Crystal	Space group	System	observed	Method	Remark	Result
w-GaN:Gd with Gd at 16.7% of cation sites	-	(0001)-oriented film at 0% biaxial strain, single Ga40Gd8N48 special quasirandom structure, monodomain	-	r2SCAN+rVV10	this method missed its lab check	d33,eff of a clamped film along the film normal 4.17 pm/V
gaseous Ge(NMe2)2	-	-	-	PBE0-D3(BJ)	-	distance from the central Ge to the ligand N atom 1.842 Å; IAO charge on the central Ge 0.53 e; QTAIM atomic charge q(Ge) at the central atom 1.06 e
HgTl	Pm-3m	-	a = 3.715 Å (diffraction)	DFT-r2SCAN	-	lattice constant a 3.833 Å
one C atom filling a single Si vacancy 0.6 Å beneath the Co/Si-terminated (100) facet of CoSi	-	off-site relaxation of C	-	BEEF-vdW on rescaled rev-vdW-DF2 geometries	the same calculation in rev-vdW-DF2 missed its lab check on pure metals; the clean slab may be magnetic	substitution energy of C for Si (C referenced to gas-phase CH4 minus 2 H2, Si to solid Si) 4.12 eV